delta-Cr was studied in r²SCAN, where its density of states within about 0.4 eV of the Fermi energy equals 0.706 states/eV per atom. La incorporated on the Ca sublattice in Ca₂TeF₂ [#139] (1 of 10 replaced) was studied in vdW-DF-cx (remark: doubtful: it includes the strain energy of another functional's geometry), where its substitution energy E_sub equals 1.05 eV. Within HSEsol, the (010) WInO₄ surface [#65] (14.1 Å thick film) is found to have a vacuum work function of 4.41 eV. the (110) Ag₂In₃ surface [#12] (9.0 Å thick film) was studied in HSEsol (remark: doubtful), where its density of states within about 0.2 eV of the Fermi energy equals 0.286 states/eV per atom. Within PBEsol, neutral interstitial As in Ta₃MoAsP₃ [#38] (24-atom cell, μ_i = μ_i(pure element)) is found to have a defect formation enthalpy ΔH_f of 6.64 eV. the (101) LaTa₂Fe₃ surface [#123] (11.6 Å thick film) was studied in BEEF-vdW, where its vacuum work function equals 3.77 eV. LaNiRhSn2 [P4/nmm] was studied in r²SCAN, where its density of states within about 0.2 eV of the Fermi energy equals 0.481 states/eV per atom. NbZn₂Ga [#123] was studied in HISS, where its density of states within about 0.4 eV of the Fermi energy equals 0.167 states/eV per atom. Within r²SCAN, VW₂MoSi₈ [#123] is found to have a unit-cell edge length a of 3.185 Å and a unit-cell edge length c of 15.59 Å. the (010) Ag₂S₃ surface [#43] (12.3 Å thick film) was studied in r²SCAN, where its EA equals 3.85 eV. Pd3Al [I4/mcm] was studied in HSE06, where its theoretical electronic band gap equals 0.00 eV. the (010) σ-Ni₂P₂O₇ surface (4.9 Å thick film) was studied in BEEF-vdW (remark: not the ground state), where its maximum local spin moment equals 1.611 Bohr magnetons. The (100) surface of SrNi2Si2N [I4/mmm] (5.7 Å film) was studied in HSE06, where its theoretical electronic band gap equals 0.00 eV. Cr4AlTe8 [F-43m] was studied in PBEsol, where its volume equals 26.1 Å^3/atom. Within HSE06, the (110) YHOSe surface [#11] (12.5 Å thick film) is found to have an EA of 1.61 eV. Si substituting for Al (site 4 of 4) in InAl2PAs2 [P3m1] (1 in 16) was studied in HSE06 (remark: doubtful), where its total magnetic moment per cell equals 0.500 Bohr magnetons and its maximum local spin moment equals 0.067 Bohr magnetons. the (10-10) Mn₃Rh₂Pt surface [#164] (3.7 Å thick film) was studied in vdW-DF2 (remark: doubtful: it includes the strain energy of another functional's geometry), where its surface energy σ equals 1.67 J m⁻². Within r²SCAN, the (110) ScHfIrPd surface [#216] (4.6 Å thick film) is found to have a density of states within about 0.2 eV of the Fermi energy of 0.713 states/eV per atom. Within r²SCAN, LaAuZn₂In [#119] is found to have a unit-cell edge length a of 4.399 Å, a unit-cell edge length c of 11.07 Å, a crystallographic density D_x of 9.017 g/cc, an average nearest-neighbour interatomic distance of 2.720 Å and a minimum distance between any two atoms of 2.441 Å. Sc incorporated on the Cu sublattice in 2H-CuAlO₂ [#194] (1 of 8 replaced) was studied in r²SCAN, where its substitution energy E_sub equals -0.92 eV. HfZr₂SnO₈ [#111] was studied in SCAN (remark: doubtful: it includes the strain energy of another functional's geometry), where its ΔH_mix relative to Zr₃SnO₈ (P-43m) and Hf₃SnO₈ (P-43m) equals 0.601 meV per atom. Within PBEsol, a (100) film of TiCo4Ge6 (about 9 Å thick (on the ordered crystal's own axes), with Pd for the outermost Co) is found to have a density of states within about 0.2 eV of the Fermi energy of 0.661 states/eV per atom. In experiments on BiSeI (Pnma), the electron affinity is 4.1 eV (film, UPS ionisation energy minus the measured optical gap). Within r2SCAN+D3(BJ), the (010) surface of BiSeI [Pnma] (4.2 Å film) is found to have an EA of 3.97 eV. Zr₈CuNiGa₂ [#89] was studied in PBEsol, where its density of states within about 0.4 eV of the Fermi energy equals 1.214 states/eV per atom, its highest Gamma-point phonon wavenumber of the calculated cell equals 243.9 1/cm and its ΔH_mix relative to Zr₄NiGa (P4/mcc) and Zr₄CuGa (P4/mcc) equals 3.801 meV per atom. Within PBEsol, Ca incorporated on the Y sublattice in RbYO₂ [#166] (1 of 7 replaced) is found to have a unit-cell edge length a of 3.474 Å, a unit-cell edge length c of 19.29 Å, an average nearest-neighbor distance at the 6-coordinate dopant site of 2.393 Å and a volume change per atom of 0.441 %. Vanadium incorporated on the Cr sublattice in CrRhPtPd [#99] (1 of 8 replaced) was studied in PBEsol, where its unit-cell edge length a equals 2.685 Å, its unit-cell edge length c equals 7.604 Å, its average nearest-neighbor distance at the 12-coordinate dopant site equals 2.633 Å and its volume change per atom equals 0.276 %. Neutral antisite Pd on the Bi sublattice in Pd₅BiSe [#123] (28-atom simulation cell) was studied in HSE06 (remark: doubtful: the average over energy may be far from the value at the Fermi level itself, and can even change the other way), where its density of states within about 0.4 eV of the Fermi energy equals 0.472 states/eV per atom. Within N12, the (11-20) ScInTe₂ surface [#166] (10.4 Å thick film) (remark: doubtful) is found to have a vacuum work function of 3.59 eV. Within r2SCAN+SOC, the (100) Lu₂Au₂In surface [#127] (7.7 Å thick film) is found to have a surface energy σ of 1.43 J m⁻². Within WC, the neutral F interstitial in ordered InAs₀.₇₅Sb₀.₂₅ [#25] (32-atom cell, μ_i = μ_i(pure element)) (remark: doubtful: it includes the strain energy of another functional's geometry) is found to have a defect formation enthalpy ΔH_f of -2.59 eV. ordered WS₁.₅Te₀.₅ [#10] was studied in r2SCAN+D3(BJ)-ATM+SOC, where its ΔH_f equals -0.72 eV atom⁻¹. In the lab, C (Fd-3m) shows a band gap of 5.5 eV (diamond, 298 K). Within SCAN, C [#227] is found to have a theoretical electronic band gap of 4.57 eV.